Benchmark for ErNi3Al9 (R32)

Lattice constant a: calculated: GGA-PBE 7.27 Å | lab: 7.272 Å (single crystal, 293 K, single-crystal X-ray diffraction)
Lattice constant c: calculated: GGA-PBE 27.38 Å | lab: 27.346 Å (single crystal, 293 K, single-crystal X-ray diffraction)
Volume: calculated: GGA-PBE 16.07 Å³/atom; r²SCAN 15.77 Å³/atom | lab: 16.05 Å³/atom (diffraction)